Simulation summary

LDA predicts that rhombohedral ordered In$_{0.5}$Ga$_{0.5}$S (R3m, no. 160) (ε$_{biax}$ = -2% in the (0001) plane) has a ΔE vs. the undeformed cell of 7.381 meV/atom and a ⟨σ$_∥$⟩ (tension positive) of -2.604 GPa.
PBEsol gives tetragonal Al$_5$CoY (P4/mmm, no. 123) a c$_{33}$ of 213.1 GPa, a c$_{44}$ of 70.23 GPa, a Voigt-Reuss-Hill Poisson ratio ν$_{VRH}$ of 0.198, an aggregate compressional wave velocity V$_P$ of 7.085 km/s, a transverse sound velocity v$_t$ of the polycrystalline aggregate of 4.347 km/s and a Debye temperature Θ$_D$ from the average sound velocity of 557.1 K.
r²SCAN predicts that monoclinic Cd$_2$O$_4$Rb$_2$Sr (C2/m, no. 12) (remark: without LO-TO splitting) has a highest optical phonon frequency at Γ of 491 cm-1.
PET-OMAD-S+D3(BJ) (machine-learned potential) predicts that CdSb2 (P43212) has a formation enthalpy of 0.2 eV per atom.
mBEEF gives monoclinic Ca$_4$N$_6$NbTa (C2, no. 5) a formation enthalpy of -1.3 eV per atom.
PBEsol gives Mg2CdPd3Zn2 (Immm) (remark: without LO-TO splitting) a highest optical phonon frequency at Γ of 273 cm-1.
PBEsol predicts that orthorhombic Mg$_3$MoP$_4$ (Pmn2$_1$, no. 31) (+1% axial strain in the [100] direction) has a mean atomic volume of 23 Å^3/atom.
MACE-MPA-0 (machine-learned potential) gives SrAg2GeP (I4mm) (remark: without LO-TO splitting) a highest optical phonon frequency at Γ of 317 cm-1.
optB88-vdW predicts that tetragonal Ba$_2$CuF$_2$O$_2$ (I4/mmm, no. 139) (+5.4% [110]/[001] shear strain) has a computed band gap E$_g$ of 0.0 eV.
r²SCAN predicts that HfAu5 (P-62m) has a density of 18.02 g cm⁻³, a mean nearest-neighbour distance of 2.857 Å, a unit-cell parameter a of 5.015 Å, a unit-cell edge length c of 4.921 Å and a mean distance between the hafnium site and the 12 closest atoms of 2.923 Å.
PET-OMat-S (machine-learned potential) gives tetragonal ordered Sn$_{0.25}$Si$_{0.25}$Ge$_{0.5}$ (P-4m2, no. 115) (ε$_{biax}$ = -2.25% in the (001) plane) a ΔE vs. the undeformed cell of 7.801 meV/atom and a ⟨σ$_∥$⟩ (tension positive) of -2.214 GPa.
r²SCAN gives orthorhombic AlAsS$_3$Sc$_3$ (Immm, no. 71) a computed band gap E$_g$ of 0.0 eV.
PET-OMAD-S (machine-learned potential) gives wurtzite GaAs (P63mc) a mean atomic volume of 23 Å^3/atom. As measured, GaAs (F-43m) has a volume of 22.59 Å³/atom (diffraction).
r²SCAN predicts that tetragonal CuLuOTe (P4/nmm, no. 129) has an ε$_s$ of 20.
PBEsol predicts that rhombohedral Cd$_2$MgO$_5$Zn$_2$ (R3m, no. 160) (ε$_{biax}$ = +2% in the (10-10) plane) (remark: without LO-TO splitting) has a highest optical phonon frequency at Γ of 586 cm-1.
r²SCAN predicts that cubic BiNa$_2$O$_6$Ta (Fm-3m, no. 225) has a density of 6.752 g cm⁻³, a mean nearest-neighbour distance of 2.153 Å, a unit-cell parameter a of 8.058 Å and a mean distance between the sodium site and the 12 closest atoms of 2.849 Å.
LDA gives TiIrZnAl (F-43m) (-3% uniaxial strain along [111]) a computed band gap E$_g$ of 0.2 eV.
r2SCAN+D3(BJ) predicts that monoclinic I$_2$Se$_2$Zr (C2/m, no. 12) (ε$_{biax}$ = +2% in the (001) plane) has a minimum optical phonon frequency ω$_{min}$ at the Γ point (imaginary modes negative) of 42.54 cm-1.
vdW-DF3-opt1 predicts that In2Al2AsBi3 (P3m1) (on the lattice of In2Al2AsSb3) has a computed band gap E$_g$ of 0.0 eV.
r²SCAN predicts that hexagonal Al$_3$Ca$_3$CuGe$_2$ (P-62m, no. 189) has a phonon resistivity ρ$_{ph}$ perpendicular to c at T = 300 K of 30.10 uOhm cm, a phonon-limited resistivity along the c axis at 300 K of 29.27 uOhm cm, a λ$_{ep}$ of 0.194 and an electronic mean free path ℓ at 300 K of 14.25 nm.
PBEsol predicts that CaCuAl (P-6m2) has an incompressibility of 51 GPa.
SevenNet-0 (machine-learned potential) predicts that rhombohedral GdLiO$_2$ (R-3m, no. 166) has a formation enthalpy of -2.8 eV per atom.
optB86b-vdW predicts that cubic Al$_4$NbZr (F-43m, no. 216) (ε$_{biax}$ = +0.5% in the (001) plane) has a mean atomic volume of 17 Å^3/atom.
SG4 gives tetragonal Hf$_2$RhZr (P4/mmm, no. 123) a Debye temperature Θ$_D$ from the average sound velocity of 270.0 K.